DFT results

SnCa₂Te₃ (No. 164); PET-OMAD-S (machine-learned potential); volume 31.5 Å³/atom
Zr4TiSn3O16 (Pmm2); rigid-ion Morse (force field); volume 12.2 Å³/atom
Ir₂FeTi₃ (No. 123); r2SCAN; volume 14.2 Å³/atom
CoRh₂ (No. 164); PET-OMat-S (machine-learned potential); volume 13.2 Å³/atom
Au4Bi4O4SeS3 (Imm2); SevenNet-l3i5 (machine-learned potential); volume 18.9 Å³/atom
Pt₃Si (No. 12); r2SCAN; volume 14.9 Å³/atom
ZnCo₂Si (No. 65); r2SCAN; volume 10.8 Å³/atom
Co₃Cr (No. 221); r2SCAN (remark: doubtful); volume 10.8 Å³/atom
Hf₃SiC (No. 63); SevenNet-l3i5 (machine-learned potential); volume 16.6 Å³/atom
BiTl₅Te₄ (No. 12); HSE06; volume 37.0 Å³/atom
VCu₂S₄ (No. 111); LDA; volume 19.2 Å³/atom
Sr4MgLa (Amm2); SevenNet-l3i5 (machine-learned potential); volume 44.9 Å³/atom
Nb (Fd-3m); MEAM (force field); volume 18.7 Å³/atom; vs measured: Nb (Im-3m): volume = 18.07 Å³/atom (diffraction)
CaAlSiH (P3m1); PET-MAD-S 1.6 (machine-learned potential); volume 17.4 Å³/atom
Cd₄At₇Cl (No. 1); HSE06; volume 47.9 Å³/atom
Cu₂NiFe (No. 99); PBEsol; volume 11.1 Å³/atom
Mn₆BSiGe (No. 174); MACE-MPA-0 (machine-learned potential); volume 11.3 Å³/atom
AlNiTe2Br2 (P-1); rev-vdW-DF2; volume 25.3 Å³/atom
AlY₂N₃ (No. 12); r2SCAN; volume 12.8 Å³/atom
Hg₂SeS (No. 8); SOGGA; volume 26.9 Å³/atom
Cu₃Na₃P₂Se₄S₄ (No. 1); r2SCAN; volume 22.0 Å³/atom
Pt₈Ir (No. 139); MACE-MPA-0 (machine-learned potential); volume 15.5 Å³/atom
KTlCl2 (R3m); r2SCAN; volume 32.1 Å³/atom
Sn₂Cd₆S₄TeSe₃ (No. 42); PET-OMat-S (machine-learned potential); volume 23.9 Å³/atom
Al₄Co₂Ir (No. 65); r2SCAN; volume 13.5 Å³/atom
IrSc₂Lu₄O₁₂ (No. 1); HISS; volume 12.2 Å³/atom
CuUC₂ (No. 129); PBEsol; volume 11.1 Å³/atom
GaRu₆Ge (No. 187); MS-B86bl; volume 13.7 Å³/atom
Ni₃ZnMg₄O₈ (No. 187); PBEsol (remark: doubtful); volume 10.7 Å³/atom
ZnCdAc4O8 (Cmmm); HSE06; volume 15.7 Å³/atom
Zn₃Pt₂Pd₂Sc₂ (No. 8); PBEsol; volume 15.2 Å³/atom
Cd₃MgS₃Se (No. 156); HSE06; volume 25.7 Å³/atom